First-principles data

## Fe3VS4 (Cc)
r2SCAN+rVV10 results
incompressibility: 90 GPa

## NiFeO(PO4) (Pnma)
r2SCAN+U results
incompressibility: 153 GPa

## CaYFe4Si4 (P4/mmm)
r²SCAN results
incompressibility: 112 GPa

## Zn2V2O7 (P-1)
r²SCAN results
incompressibility: 108 GPa
experiment: Zn2V2O7 (C2/c): bulk modulus = 58 GPa (powder, synchrotron XRD under pressure)

## Hf2V3MnH2 (C2/m)
r²SCAN results
incompressibility: 133 GPa

## Fe4In2O9 (P-3c1)
r²SCAN results
incompressibility: 196 GPa

## Sc2WCoOs4B2 (P4/mbm)
PBEsol results
incompressibility: 285 GPa

## LaNi2P4 (I4/mmm)
r²SCAN results
incompressibility: 127 GPa

## Th6Ir2O8H9 (P4/m)
r2SCAN+rVV10 results
incompressibility: 158 GPa

## VAsO3 (Pnma)
r2SCAN+U results
incompressibility: 156 GPa

## FePtSi2 (P21/m)
r²SCAN results
incompressibility: 185 GPa

## B3AsO6 (R3)
r2SCAN+rVV10 results
incompressibility: 35 GPa